| Formula | Symmetry | Case | Functional | Remark | Result | observed |
|---|---|---|---|---|---|---|
| CaTa2O6 | Fm-3m | - | r2SCAN | - | atomic volume 13.6 Å^3/atom | CaTa2O6 (Pnma): volume = 12.41 Å³/atom (diffraction) |
| ZrSSe | - | sheet, +1% biaxial strain in its plane | PBEsol | - | reciprocal of the direction-averaged inverse hole effective mass 0.196 mₑ; ΔE vs. the undeformed cell 1.704 meV atom⁻¹; average in-plane stress (tensile positive) 0.847 N/m | - |
| C11b WSi2 | - | uniaxial strain ε = +1.2% along [110] | PBEsol | - | atomic volume 13.5 Å^3/atom | unstrained WSi2 (I4/mmm): volume = 13.48 Å³/atom (diffraction) |
| hcp Sc | P6_3/mmc | under an applied pressure of 3 GPa | PBE | without LO-TO splitting | ω_max(Γ) 253 cm^-1 | Sc (P63/mmc) at ambient pressure: highest zone-centre phonon = 230.5 cm⁻¹ (inelastic neutron scattering) |